{"compound": "La2Y2Lu2O9", "space_group": "P3m1", "system": "-1.2% uniaxial strain along [0001]", "method": "MACE-MPA-0 (machine-learned potential)", "volume [Å³/atom]": 14.3}
{"compound": "indium sulfide", "space_group": "R3̄m, rhombohedral", "measured": "In2S3 (beta, I41/amd): highest zone-centre phonon = 368 cm⁻¹ (300 K, Raman)", "method": "PBE+D3(BJ)", "remark": "without LO-TO splitting", "highest phonon wavenumber at q = 0 (without LO–TO splitting) [cm-1]": 288}
{"compound": "Ca₂BiVO₆", "space_group": "I4/m, tetragonal", "method": "PBE", "volume [Å³/atom]": 13.4}
{"compound": "Nb₆AlSiC₄", "space_group": "P6̄m2, hexagonal", "method": "revPBE", "heat of formation [eV atom⁻¹]": -0.62}
{"compound": "Mg2ZrSiO6", "space_group": "R3", "method": "MACE-MPA-0 (machine-learned potential)", "remark": "without LO-TO splitting", "highest phonon wavenumber at q = 0 (without LO–TO splitting) [cm-1]": 684}
{"compound": "niccolite (nickel arsenide)", "method": "PBEsol", "density of states within about 0.2 eV of the Fermi energy [states/eV per atom]": 0.611}
{"compound": "Ga₂MoO₆", "space_group": "P4₂/mnm, tetragonal", "method": "CHGNet 0.3.0 (machine-learned potential)", "C44 [GPa]": 57.59, "Poisson's ratio νH in the Hill approximation": 0.308, "polycrystalline longitudinal sound velocity [km s⁻¹]": 6.393, "aggregate shear-wave velocity VS [km s⁻¹]": 3.368, "Debye temperature (elastic) [K]": 507.5}
{"compound": "c-boron nitride", "system": "biaxial ε∥ = +2%, (001) plane", "measured": "unstrained BN (F-43m): volume = 5.91 Å³/atom (diffraction)", "method": "PBE", "volume [Å³/atom]": 6.1}
{"compound": "MgAg₆", "space_group": "I4/mmm, tetragonal", "system": "uniaxial strain ε = +0.5% along [100]", "method": "vdW-DF-cx", "volume [Å³/atom]": 17.3}
{"compound": "tin diselenide", "system": "sheet, uniaxial strain of +1.2% in the sheet plane, transverse to the shortest primitive vector", "method": "PBE", "average nearest-neighbor distance ⟨dNN⟩ [Å]": 2.744, "height difference Δz between the highest and lowest atoms [Å]": 3.181, "shortest bond length from Se to its first coordination sphere [Å]": 2.744, "d_max from Se to its first coordination shell [Å]": 2.763, "lateral strain ε_lat (in-plane) [%]": -0.277}
{"compound": "Ta₃Nb₃Sb₂", "space_group": "Pmm2, orthorhombic", "method": "revPBE", "remark": "doubtful", "density of states within about 0.2 eV of the Fermi energy [states/eV per atom]": 0.425}
{"compound": "Cs₂FeCdGe₆N₆", "space_group": "Fm3̄m, cubic", "method": "TPSS", "remark": "doubtful: it includes the strain energy of another functional's geometry", "heat of formation [eV atom⁻¹]": 0.70}